First-principles data

According to r2SCAN+rVV10, tetragonal RaBiO2I (I4_1/amd) has a volume of 26.2 Å³ per atom.
According to r2SCAN+rVV10, layered cesium antimony iodide has a volume of 45.1 Å³ per atom. When it is measured, the volume is 45.73 Å³/atom (diffraction).
According to r2SCAN+D4, L-antimony(III) oxyfluoride (Pnma) has a volume of 16.4 Å³ per atom. When it is measured, the volume is 16.62 Å³/atom (diffraction).
At the r²SCAN level, Ti4As3 (I-43d) shows a volume of 16.1 Å³ per atom.
According to r²SCAN, tetragonal TiAg (P4/mmm) has a volume of 17.1 Å³ per atom. Measurements on it find a volume of 17.17 Å³/atom (diffraction).
At the r²SCAN level, orthorhombic Li3TcO4 (Cmmm) shows a volume of 8.7 Å³ per atom.
At the r²SCAN level, Th3NiAs6 (P21/m) shows a volume of 22.5 Å³ per atom.
According to PBE, ScBC3 (Pbam) has a volume of 8.9 Å³ per atom.
At the r2SCAN+rVV10 level, tetragonal PbBe4O5 (P-42_1m) shows a volume of 9.5 Å³ per atom.
According to r2SCAN+rVV10, tetragonal CuZnAsSe4 (I-4) has a volume of 22.6 Å³ per atom.
According to r2SCAN+U, triclinic nickel titanate (P1) has a volume of 10.3 Å³ per atom. Measurements on NiTiO3 (R-3) find a volume of 10.08 Å³/atom (diffraction).
According to r²SCAN, orthorhombic FeCoNiGe (Pmn2_1) has a volume of 11.7 Å³ per atom.
At the r²SCAN level, SrMnO3 (C2/m) shows a volume of 11.5 Å³ per atom. As measured, SrMnO3 (P63/mmc) has a volume of 11.64 Å³/atom (diffraction).
At the r²SCAN level, monoclinic Pd7Ga3 (C2/m) shows a volume of 14.7 Å³ per atom.
At the r2SCAN+U level, tetragonal CrClF2 (I4_1/amd) shows a volume of 18.9 Å³ per atom.
According to r²SCAN, trigonal potassium ferrate (P-3m1) has a volume of 17.1 Å³ per atom.
According to PBEsol, zinc-blende ZnS (F-43m) has a volume of 19.2 Å³ per atom. In the lab, it shows a volume of 19.09 Å³/atom (diffraction).
At the r²SCAN level, Li2P2S6 (C2/m) shows a volume of 21.2 Å³ per atom. In experiments on it, the volume is 20.67 Å³/atom (diffraction).
At the r²SCAN level, orthorhombic RbSi3As3 (Pmn2_1) shows a volume of 26.8 Å³ per atom.
At the PBE level, orthorhombic CaSi(BO3)2 (Ibam) shows a volume of 11.8 Å³ per atom.
According to r²SCAN, triclinic Sr2Ga2B2O5(BO3)2 (P-1) has a volume of 10.8 Å³ per atom.
At the PBE level, cubic NpRu (Pm-3m) shows a volume of 19.1 Å³ per atom.
According to r²SCAN, orthorhombic CaV2F6 (Fddd) has a volume of 13.5 Å³ per atom.
At the r²SCAN level, monoclinic CrTcF8 (C2/c) shows a volume of 12.6 Å³ per atom.
According to r2SCAN+D4, monoclinic arsenic trioxide (P2_1) has a volume of 16.9 Å³ per atom. Measurements on As2O3 (P21/c) find a volume of 16.34 Å³/atom (298 K, diffraction).
According to PBE, trigonal PuScNi3Ga (P-3m1) has a volume of 15.2 Å³ per atom.
At the r²SCAN level, tetragonal Rh4Pt4Sb (I4/mmm) shows a volume of 15.0 Å³ per atom.
According to r²SCAN, hexagonal ScMnBe4 (P6_3mc) has a volume of 11.1 Å³ per atom.
According to r²SCAN, cubic Cs2NaPbF6 (Fm-3m) has a volume of 18.9 Å³ per atom.
At the PBE level, monoclinic FeNbO4 (P2/c) shows a volume of 11.2 Å³ per atom. As measured, FeNbO4 (P2/c) has a volume of 10.82 Å³/atom (diffraction).
According to r²SCAN, monoclinic Mo3HSI3 (C2/m) has a volume of 24.1 Å³ per atom.
According to r2SCAN+U, rhombohedral iron(III) fluoride (R32) has a volume of 13.4 Å³ per atom. When FeF3 (R-3c) is measured, the volume is 12.98 Å³/atom (diffraction).